Calculated properties

LDA run on hexagonal close-packed Rh, P = 6 GPa finished: lowest Γ-point phonon frequency excluding acoustic modes (imaginary reported as negative) = 165.2 cm^-1
PBE run on CoV₂ [Fm3̄m, No. 225] finished: lowest Γ-point phonon frequency excluding acoustic modes (imaginary reported as negative) = 214.1 cm^-1
SevenNet-0 (machine-learned potential) run on PtReSb [F4̄3m, No. 216], with the lattice vectors of MnPtSb finished: lowest Γ-point phonon frequency excluding acoustic modes (imaginary reported as negative) = 36.33 cm^-1
PET-OMAD-S (machine-learned potential) run on Ga7As6Sb [R3m] finished: lowest Γ-point phonon frequency excluding acoustic modes (imaginary reported as negative) = 30.69 cm^-1
Tersoff (force field) run on OZn [F4̄3m, No. 216], under uniaxial strain of +1.5% in the [111] direction finished: lowest Γ-point phonon frequency excluding acoustic modes (imaginary reported as negative) = 655.4 cm^-1
PBE+D3(BJ) run on S₂W [P6₃/mmc, No. 194], -1% (0001) biaxial strain finished: lowest Γ-point phonon frequency excluding acoustic modes (imaginary reported as negative) = 30.64 cm^-1, direction-averaged optical dielectric constant = 11.54, n∞ (orientational average) = 3.397 [observed: unstrained S2W (3R, R3m): electronic permittivity 6.8 (along c, 77 K, derived from reflectance at 0.83 um, liquid-nitrogen temperature); unstrained S2W (P63/mmc): refractive index 3.75 (at 1550 nm, in the basal plane, spectroscopic ellipsometry)]
PBE run on MgZnO2 [P3m1], +2.4% biaxial strain in the (0001) plane finished: lowest Γ-point phonon frequency excluding acoustic modes (imaginary reported as negative) = 139.7 cm^-1, direction-averaged optical dielectric constant = 3.844, n∞ (orientational average) = 1.960
PBE run on CGe₃ [C2/m, No. 12] finished: lowest Γ-point phonon frequency excluding acoustic modes (imaginary reported as negative) = 88.09 cm^-1
PET-OMAD-S (machine-learned potential) run on Hf₂N₅Zr₃ [R3̄m, No. 166] finished: lowest Γ-point phonon frequency excluding acoustic modes (imaginary reported as negative) = 84.07 cm^-1
PET-OMat-S (machine-learned potential) run on Ag₃In [P3̄m1, No. 164], -2.4% (0001) biaxial strain finished: lowest Γ-point phonon frequency excluding acoustic modes (imaginary reported as negative) = 48.60 cm^-1
PET-OMAD-S (machine-learned potential) run on Al₂In [P3̄m1, No. 164] finished: lowest Γ-point phonon frequency excluding acoustic modes (imaginary reported as negative) = 13.18 cm^-1
PBE run on CaCdO₂ [P4/mmm, No. 123], +2.4% (001) biaxial strain finished: lowest Γ-point phonon frequency excluding acoustic modes (imaginary reported as negative) = 116.9 cm^-1